Simulation summary

compound & space group & system & functional & remark & result & measured \\
\hline
ReTi$_3$ & #71 & - & r2SCAN meta-GGA & - & total magnetic moment per atom 0.00 μ_B/atom & - \\
ZrYO$_3$ & #5 & - & r2SCAN meta-GGA & - & phononic thermal conductivity κ$_{ph}$ parallel to the crystallographic a axis at 300 K from the BTE at the r2SCAN level 2.78 W/m·K; κ$_{ph}$(300 K) parallel to b from the Peierls–Boltzmann equation at the r²SCAN level 2.65 W/m·K; phonon thermal conductivity along the c axis at 300 K from r2SCAN Boltzmann transport calculations 2.72 W/m·K; phonon mean-free-path at a normalised accumulated thermal conductivity of 0.5 at 300 K (Peierls–Boltzmann equation, r²SCAN) 42.1 nm; κ$_L$ (avg., isotopically pure, 300 K, r2SCAN-BTE) 2.66 W/m·K; proportion of heat-carrying phonon scattering due to four-phonon interactions in an r2SCAN BTE calculation at 300 K 13.0 % & - \\
MgCa$_3$Te$_4$ & #166 & temperature: 300 & r2SCAN meta-GGA & - & r2SCAN Boltzmann-transport lattice thermal conductivity κ$_l$ along the best-conducting direction at 300 K 3.62 W/m·K; κ$_L$ (avg., isotopically pure, 300 K, r2SCAN-BTE) 3.25 W/m·K; proportion of heat-carrying phonon scattering due to four-phonon interactions in an r2SCAN BTE calculation at 300 K 11.9 %; phonon mean-free-path at a normalised accumulated thermal conductivity of 0.5 at 300 K (Peierls–Boltzmann equation, r²SCAN) 20.7 nm; phononic thermal conductivity κ$_{ph}$ parallel to the crystallographic a axis at 300 K from the BTE at the r2SCAN level 2.98 W/m·K; κ$_{ph}$(300 K) parallel to b from the Peierls–Boltzmann equation at the r²SCAN level 2.98 W/m·K & - \\
elpasolite GaNaRb$_2$F$_6$ & - & - & HSE06 hybrid DFT & - & total magnetic moment per atom 0.00 μ_B/atom & - \\
Ta$_3$KO$_8$ & #14 & - & r2SCAN, quasi-harmonic to first order & - & average linear CTE at 300 K (r2SCAN) 8.5 10⁻⁶/K; r²SCAN mean coefficient of linear thermal expansion (CLTE) between 300 and 1000 K 9.4 10⁻⁶/K; average Grüneisen parameter at 300 K (r2SCAN) 0.92; (∂P/∂T)_V at 300 K (r2SCAN) 2.22 MPa/K & - \\
2H-cuprous chromite & - & - & Boltzmann equation in r2SCAN+U & without scattering by spins & ratio of the largest to the smallest principal lattice thermal conductivity at 300 K in r2SCAN with a Hubbard U correction 1.22; lattice thermal conductivity κ$_l$ along the lowest-conductivity direction, calculated with r²SCAN+U at 300 K 64.87 W/m·K; r2SCAN+U BTE lattice thermal conductivity κ$_{lat}$ at 300 K, averaged over x, y and z 69.65 W/m·K & CuCrO2 (R-3m): thermal conductivity = 5.5 W/(m K) (polycrystal, 300 K) \\
GaLa$_3$O$_6$ & #36 & temperature: 900, carriers: electrons, doping: 19 & r2SCAN meta-GGA & - & electron mobility μ$_e$ at 900 K along the second-highest-mobility axis (AMSET) 2 cm²/(V s); relative contribution of polar optical phonons to electron scattering in the pure crystal at 900 K 100 %; intrinsic electron–polar-phonon scattering rate at 900 K 795.3 per ps; AMSET-calculated mobility at 900 K for an electron concentration of 10¹⁹ cm⁻³ 2 cm²/(V s); n-type electrical conductivity from AMSET at a carrier density of 10¹⁹ cm⁻³ and T = 900 K 3 S/cm; maximum n-type power factor along the best axis at 900 K (AMSET) 1.0 μW/(cm K²) & - \\
MgAg$_2$SiTe$_4$ & #121 & - & HSE06 hybrid DFT & - & calculated electronic band gap 1.43 eV & - \\
ZrHfN & #65 & - & r2SCAN, from the Fermi surface & - & direction-averaged plasma frequency 4.01 eV & - \\
Sn$_2$AgSb$_3$ & #9 & - & r2SCAN meta-GGA & - & bulk modulus K 44 GPa & - \\
Mg2CdSe3 & Cmc21 & - & r2SCANh & - & calculated electronic band gap 3.11 eV & - \\
cobalt pyrophosphate & #14 & - & r2SCAN+U & - & maximum local magnetic moment 2.62 μB; magnetisation μ$_{0M}$ 0.00 T; E(lowest non-FM order) − E(FM) -3 meV per magnetic atom & - \\